{"formula": "Na2Au2UTe4", "sg": "No. 12", "xc": "r²SCAN+rVV10", "cell volume per atom [Å³/atom]": 28}
{"formula": "MgInGa6", "sg": "No. 123", "xc": "r²SCAN", "cell volume per atom [Å³/atom]": 19}
{"formula": "Ba3Pd2Ag", "sg": "R-3c", "xc": "r²SCAN", "cell volume per atom [Å³/atom]": 33}
{"formula": "SrZnIn", "sg": "No. 194", "xc": "r²SCAN", "cell volume per atom [Å³/atom]": 28}
{"formula": "Ir3PdGa4", "sg": "No. 123", "xc": "r²SCAN", "cell volume per atom [Å³/atom]": 14}
{"formula": "Y3MnInS7", "sg": "P63", "xc": "r²SCAN", "cell volume per atom [Å³/atom]": 22}
{"formula": "Y11Ni4In9", "sg": "No. 65", "xc": "r²SCAN", "cell volume per atom [Å³/atom]": 24}
{"formula": "Y4Cu3Zn", "sg": "No. 47", "xc": "r²SCAN", "cell volume per atom [Å³/atom]": 21}
{"formula": "FeTeSe", "sg": "No. 31", "xc": "r²SCAN", "cell volume per atom [Å³/atom]": 22}
{"formula": "CaAsP", "sg": "No. 5", "xc": "r²SCAN", "cell volume per atom [Å³/atom]": 23}
{"formula": "Tl2AgFeF6", "sg": "No. 148", "xc": "r²SCAN+U", "cell volume per atom [Å³/atom]": 16}
{"formula": "Sc2Fe5CoB2", "sg": "No. 127", "xc": "r²SCAN", "cell volume per atom [Å³/atom]": 12}
{"formula": "C18H32Cl2CoN12O4", "sg": "No. 2", "xc": "r²SCAN+rVV10", "cell volume per atom [Å³/atom]": 10}
{"formula": "Pb2B2S5", "sg": "No. 92", "xc": "r²SCAN", "cell volume per atom [Å³/atom]": 20, "lab value": "volume 19.92 Å³/atom (diffraction)"}
{"formula": "Na2NiRhO4", "sg": "No. 10", "xc": "r²SCAN+U", "cell volume per atom [Å³/atom]": 10}
{"formula": "GaVI4", "sg": "No. 10", "xc": "r²SCAN+U+rVV10", "cell volume per atom [Å³/atom]": 33}
{"formula": "MnNi9Ge2", "sg": "No. 123", "xc": "r²SCAN", "cell volume per atom [Å³/atom]": 11}
{"formula": "Ti2V3Co", "sg": "No. 166", "xc": "r²SCAN", "cell volume per atom [Å³/atom]": 14}
{"formula": "CrB-type calcium monosilicide", "sg": "No. 63", "xc": "r²SCAN", "cell volume per atom [Å³/atom]": 24, "lab value": "volume 24.22 Å³/atom (diffraction)"}
{"formula": "Y2PdAg", "sg": "P21/m", "xc": "r²SCAN", "cell volume per atom [Å³/atom]": 23}
{"formula": "C17H10Br2O4S", "sg": "No. 2", "xc": "r²SCAN+rVV10", "cell volume per atom [Å³/atom]": 12}
{"formula": "La2PdSn", "sg": "No. 38", "xc": "r²SCAN", "cell volume per atom [Å³/atom]": 29}
{"formula": "MnTi2Te6", "sg": "No. 164", "xc": "r²SCAN+rVV10", "cell volume per atom [Å³/atom]": 27}
{"formula": "ordered Ta0.5Nb2.5Ru2", "sg": "No. 12", "xc": "r²SCAN", "cell volume per atom [Å³/atom]": 16}
{"formula": "Na2TlGdI6", "sg": "C2", "xc": "r²SCAN+rVV10", "cell volume per atom [Å³/atom]": 42}
{"formula": "RbUNbO6", "sg": "Imma", "xc": "r²SCAN", "cell volume per atom [Å³/atom]": 17}
{"formula": "BaCo2Al3", "sg": "No. 63", "xc": "r²SCAN", "cell volume per atom [Å³/atom]": 18}
{"formula": "Sc5Rh4Ir", "sg": "P4/mmm", "xc": "r²SCAN", "cell volume per atom [Å³/atom]": 17}
{"formula": "Nb2F13", "sg": "No. 2", "xc": "r²SCAN+rVV10", "cell volume per atom [Å³/atom]": 13}
{"formula": "Sc3Fe2Si3", "sg": "Cmcm", "xc": "r²SCAN", "cell volume per atom [Å³/atom]": 16}
{"formula": "C6H18Cl2N2O2", "sg": "P-1", "xc": "r²SCAN+rVV10", "cell volume per atom [Å³/atom]": 9, "lab value": "volume 9.00 Å³/atom (293 K, diffraction)"}
{"formula": "Fe(O2)F2", "sg": "No. 2", "xc": "r²SCAN+U+rVV10", "cell volume per atom [Å³/atom]": 13}